Calculated properties

formula, space group, case, functional, remark, result, experiment
NbHf₂ScC₄, P2/m, -, DFT (PBEsol), -, average volume per atom 12 Å³/atom, -
C₄H₉NO₂S, P1̄, -, rVV10, doubtful: the cell isn't fully relaxed, average volume per atom 9 Å³/atom, "volume = 8.79 Å³/atom (155 K, diffraction)"
Cu₃BaO₄, Cmmm, +2.25% axial strain along [001] at fixed cross-section, MACE-MPA-0 (machine-learned potential), -, E_strain 1.635 meV/atom; uniaxial normal stress (compression negative) 1.453 GPa, -
NiSr₂Si₃, P6̄2m, -, DFT (PBEsol), -, enthalpy of formation -0.5 eV/atom, -
CoAlSe₃, Cmc2₁, -, DFT (r2SCAN), -, average DOS within approximately ±0.2 eV of the Fermi level 0.190 states/eV per atom, -
TiSr₃GeO₇, I4mm, -, rigid-ion Morse (force field), -, polycrystalline shear modulus in the Voigt-Reuss-Hill approximation 69.83 GPa; Young's modulus (Voigt–Reuss–Hill average) 180.1 GPa; elastic constant C11 217.4 GPa; elastic constant C12 100.8 GPa; elastic constant C13 105.3 GPa; elastic constant C33 225.1 GPa, -
Cu₃AgSe₂, C2/m, -, DFT (r2SCAN), -, theoretical density 7.237 g cm⁻³; average nearest-neighbour interatomic distance 2.471 Å; a 15.16 Å; lattice parameter b 3.899 Å; c-axis lattice parameter 8.519 Å; conventional unit-cell parameter β 123.7 degrees, -
TiLa₅Se₄, I4/m, -, hybrid DFT (HSE06), -, calculated bandgap energy 0.0 eV, -
Al₃CuAs₂S₂, P4̄m2, -, DFT (r2SCAN), doubtful, me* 0.33 m_e, -
PdSrBr₆, R3̄, -, hybrid DFT (HSE06), -, bulk elastic modulus 20 GPa, -
Ni₃Pt₄Co₂Fe₃, P2/m, -, DFT (r2SCAN), -, average DOS within approximately ±0.4 eV of the Fermi level 0.500 states/eV per atom; electron spin polarization in an energy window around EF -39.72 %; maximum local spin moment 3.252 μ_B, -
Al₃Cu₃Ru, R3m, [112̄0] axis strained uniaxially by +1%, HISS, -, calculated bandgap energy 0.0 eV, -
AsOF, P2₁, -, PET-MAD-S 1.6+D3(BJ) (machine-learned potential), -, average volume per atom 17 Å³/atom, -
BaSrCu2Si2, P-6m2, -, DFT (PBEsol), -, enthalpy of formation -0.3 eV/atom, -
La₆GeBi₂, Amm2, -, hybrid DFT (HSE06), -, average DOS within approximately ±0.2 eV of the Fermi level 0.902 states/eV per atom, -
HfPdNi2Si4, Pm, -, LDA (VWN), -, average DOS within approximately ±0.2 eV of the Fermi level 0.433 states/eV per atom, -
Ba3CaSn2O9, P-3m1, -, DFT (r2SCAN), -, a 5.970 Å; c-axis lattice parameter 7.421 Å; theoretical density 6.042 g cm⁻³; average nearest-neighbour interatomic distance 2.247 Å; shortest Ba–neighbor distance in the first coordination shell 2.974 Å; distance from Ba to its farthest first-shell neighbor 3.061 Å, -
UPdAu4, F-43m, -, SevenNet-l3i5 (machine-learned potential), -, average volume per atom 20 Å³/atom, -
AgCuHgSnTe4, I-4, -1.5% uniaxial strain along [100], DFT (r2SCAN), -, average volume per atom 32 Å³/atom, -
CFN, I4mm, at 2 GPa, r2SCAN+D3(BJ), -, average volume per atom 14 Å³/atom, -
Ag₂GeSTe₂, Cmc2₁, [100] axis strained uniaxially by -0.8%, DFT (r2SCAN), -, average volume per atom 28 Å³/atom, -
ZnCd₂O₂Cl₂, C2/m, -, SevenNet-l3i5 (machine-learned potential), -, polycrystalline shear modulus in the Voigt-Reuss-Hill approximation 19.88 GPa; Young's modulus (Voigt–Reuss–Hill average) 53.20 GPa; νH 0.338; vL (polycrystal) 3.984 km/s; S-wave velocity of the polycrystalline material 1.972 km/s; elastic-constant Debye temperature TD 250.4 K, -
PtCu3, Pmm2, "-3% uniaxial strain along [010], other dimensions held", TASK, -, calculated bandgap energy 0.0 eV, "unstrained PtCu3 (disordered fcc (A1), Fm-3m): band gap = 0 eV (metallic, no gap)"
InZr₅, Cmmm, -, MACE-MPA-0 (machine-learned potential), -, bulk elastic modulus 92 GPa, -
Y₅P₄Sb, R3̄m, (101̄0) in-plane biaxial strain of -3%, DFT (r2SCAN), -, a 4.096 Å; c-axis lattice parameter 49.20 Å; theoretical density 4.941 g cm⁻³; average nearest-neighbour interatomic distance 2.806 Å; shortest Y–neighbor distance in the first coordination shell 2.769 Å; distance from Y to its farthest first-shell neighbor 3.036 Å, -
Cu₄Pt₃, R3m, under 3 GPa pressure, DFT (PBEsol), -, average volume per atom 13 Å³/atom, -
Al₂Ru, I4/mmm, -, MACE-MPA-0 (machine-learned potential), -, average volume per atom 14 Å³/atom, -
Au2In2Sn, P-3m1, -, DFT (r2SCAN), "doubtful: the k-mesh, or the interpolation on it, may be too coarse", average DOS within approximately ±0.2 eV of the Fermi level 0.371 states/eV per atom, -
SnCdAsSb, Cc, -, DFT (r2SCAN), -, average volume per atom 32 Å³/atom, -
cubic perovskite TaAgO₃, -, with the lattice vectors of KTaO₃, BLYP, -, me* 0.35 m_e, -
HgZn₅Se₃Te₃, P3m1, -, DFT-LDA, doubtful: the gap is so narrow that the bands may be crossed or inverted, calculated minimum direct energy gap 0.082 eV, -
IrCoRhV, Pmmm, "under biaxial strain of +1.6% in the (001) plane, other dimensions fixed", DFT (r2SCAN), doubtful, E_strain 13.25 meV/atom, -